Simulation summary

NiCoTe2O6 in C2, No. 5, at 600 K / r2SCAN+U / frequency below which phonons contribute 50% of κL 42 cm^-1 / frequency below which phonons contribute 90% of κL 242 cm^-1
Nd3SbO7 in Cmcm, No. 63 / r2SCAN / phonon cut-off frequency ν_max 733 cm^-1 / mean phonon frequency 320 cm^-1 / Debye temperature from the mean lattice vibrational frequency 615 K / width of the largest phonon bandgap 12 cm^-1 / zero-point energy 59.6 meV per atom / mass-specific isochoric heat capacity at 298 K 0.329 J/g·K
Rb5SiO4(OH) in C2/m / HSE06 / electronic dielectric constant 2.52 / index of refraction (n) 1.59 / double refraction 0.008 / reflectance R (hν < Eg) 0.051 / electronic polarizability αe 18.3 Å³ per formula unit
Ge3N4 in P31c / r2SCAN / electronic dielectric constant 4.78 / ε_ion 4.38 / index of refraction (n) 2.19 / double refraction 0.011 / reflectance R (hν < Eg) 0.139 / electronic polarizability αe 11.6 Å³ per formula unit; vs measured: Ge3N4 (Fd-3m): refractive index = 2.4 (Brillouin scattering combined with laser ultrasonics)
TaCu2AgSe4 in P-42m, No. 111 / r2SCAN+rVV10 / per-axis rms displacement of Ag atoms from equilibrium at 0 K 0.050 Å / per-axis rms displacement of Cu atoms from equilibrium at 0 K 0.050 Å / per-axis rms displacement of Ta atoms from equilibrium at 0 K 0.031 Å / per-axis rms displacement of Se atoms from equilibrium at 0 K 0.043 Å
SnCdTl2Te4 in I-42m, No. 121 / r2SCAN+rVV10 and r2SCAN / phonon frequency ω of the mode with the highest Raman intensity 130 cm^-1 / area percentage of the strongest Raman peak 62 / absolute Raman efficiency of the dominant peak 45000 ×10⁻⁹ per cm per sr / total Raman scattering efficiency 73000 ×10⁻⁹ per cm per sr / average electronic permittivity εel 11.68
CrMnLaSr3O8 in Amm2, No. 38 / r2SCAN+U and HSE06 / C44 77.9 GPa / C55 77.9 GPa / C66 103 GPa
Sn2HgMgAs4 in I-4, No. 82 / r2SCAN+rVV10 / per-axis rms displacement of Mg atoms from equilibrium at 0 K 0.062 Å / per-axis rms displacement of Hg atoms from equilibrium at 0 K 0.045 Å / per-axis rms displacement of Sn atoms from equilibrium at 0 K 0.040 Å / per-axis rms displacement of As atoms from equilibrium at 0 K 0.044 Å
Y3Au3Sb4 in I-43d / r2SCAN / NLO coefficient d_powder 123 pm/V / largest second-harmonic generation d coefficient for all-parallel polarisations 168 pm/V / index of refraction (n) 4.757 / Miller coefficient 0.012 pm/V
α-YSF / r2SCAN / phonon cut-off frequency ν_max 440 cm^-1 / ωLO,max at Γ 436 cm^-1 / mean phonon frequency 231 cm^-1 / Debye temperature from the mean lattice vibrational frequency 442 K / width of the largest phonon bandgap 0 cm^-1 / zero-point energy 42.9 meV per atom
WYN3 in P21/m, No. 11, p-type carriers / HSE06 with spin–orbit coupling / absolute Seebeck coefficient S(T = 900 K) at doping level N = 1e+18 cm⁻³ 761 uV/K / absolute Seebeck coefficient S(T = 900 K) at doping level N = 1e+19 cm⁻³ 563 uV/K / absolute Seebeck coefficient S(T = 900 K) at doping level N = 1e+20 cm⁻³ 366 uV/K / absolute Seebeck coefficient S(T = 900 K) at doping level N = 1e+21 cm⁻³ 174 uV/K
YLa3O6 in Ia-3, No. 206, conduction-band electrons / HSE06 with spin–orbit coupling / absolute Seebeck coefficient S(T = 900 K) at doping level N = 1e+18 cm⁻³ -575 uV/K / absolute Seebeck coefficient S(T = 900 K) at doping level N = 1e+19 cm⁻³ -378 uV/K / absolute Seebeck coefficient S(T = 900 K) at doping level N = 1e+20 cm⁻³ -190 uV/K / absolute Seebeck coefficient S(T = 900 K) at doping level N = 1e+21 cm⁻³ -44 uV/K